| compound | symmetry | system | method | result | experiment |
|---|---|---|---|---|---|
| Sc3Zr3MnSb2 | P-62m, #189 | - | BLYP | density of states within about 0.4 eV of the Fermi level 1.113 states/eV per atom; spin polarisation near the Fermi level 13.35 %; largest spin moment on one atom 1.644 μB | - |
| hcp nickel | - | - | OFR2 | density of states within about 0.4 eV of the Fermi level 1.616 states/eV per atom; spin polarisation near the Fermi level -72.54 %; largest spin moment on one atom 0.637 μB | Ni (Fm-3m): ordered moment 0.6 μB (for Ni, reduced to saturation at 0 K) |
| Hf2PdNiSi4 | Pm, #6 | Sb(Si) center (site 4 of 4), 1 in 16 | r2SCAN+SOC | density of states within about 0.4 eV of the Fermi level 0.449 states/eV per atom | - |
| ZrTi2Re8Al | P3m1, #156 | - | DFT (PBEsol) | density of states within about 0.4 eV of the Fermi level 0.795 states/eV per atom; energy of mixing from Ti3Re8Al and Zr3Re8Al in the P3m1 structure -3.363 meV/atom | - |